First-principles data

DFT-PBEsol predicts that Zr substituting for Lu in LuH3O3 (space group P63) (1 in 4) has an a-axis length of 6.143 Å, a c lattice constant of 3.401 Å, a mean dopant–neighbour distance over the 15 closest atoms of 2.464 Å and a change in cell volume per atom of -0.761 %. DFT-PBE predicts that TiTaSi4 (space group F222) has an a-axis length of 4.824 Å, a cell parameter along the b axis of 8.349 Å, a c lattice constant of 8.626 Å, a calculated density of 6.522 g/cm^3, a mean NN distance of 2.550 Å and a shortest interatomic distance of 2.530 Å. DFT-r2SCAN predicts that Al3As2P (space group I-4m2) has an a-axis length of 3.965 Å, a c lattice constant of 16.82 Å, a calculated density of 3.288 g/cm^3, a mean NN distance of 2.419 Å and a mean bond length at the P site for 4-fold coordination of 2.392 Å. DFT (LDA) gives Sc3In2N5 (space group Immm) an a-axis length of 3.195 Å, a cell parameter along the b axis of 4.528 Å and a c lattice constant of 15.88 Å. DFT-PBEsol gives the point defect B<sub>Ge</sub> (site 4 of 7) in ordered Sn<sub>0.1</sub>Ge<sub>0.7</sub>Si<sub>0.2</sub> (space group Cm) (1 in every 21 substituted) an a-axis length of 6.883 Å, a cell parameter along the b axis of 3.974 Å, a c lattice constant of 16.59 Å, a mean dopant–neighbour distance over the 4 closest atoms of 2.134 Å and a change in cell volume per atom of -3.551 %. DFT-PBEsol predicts that Zn<sub>5</sub>MgSe<sub>3</sub>Te<sub>3</sub> (space group P3m1) has an a-axis length of 4.158 Å and a c lattice constant of 20.72 Å. DFT-PBEsol gives the point defect Cl<sub>O</sub> (site 4 of 8) in NiS<sub>2</sub>O<sub>8</sub> (space group R3) (1 in every 24 substituted) an a-axis length of 8.161 Å, a c lattice constant of 22.31 Å, an average distance from the dopant atom to the nearest neighboring atom of 2.016 Å and a change in cell volume per atom of 5.336 %. DFT-PBE predicts that double perovskite strontium aluminum tantalate (space group Fm-3m) has an a-axis length of 7.860 Å. In experiments on Sr2AlTaO6 (Fm-3m), a = 7.795 Å (polycrystal).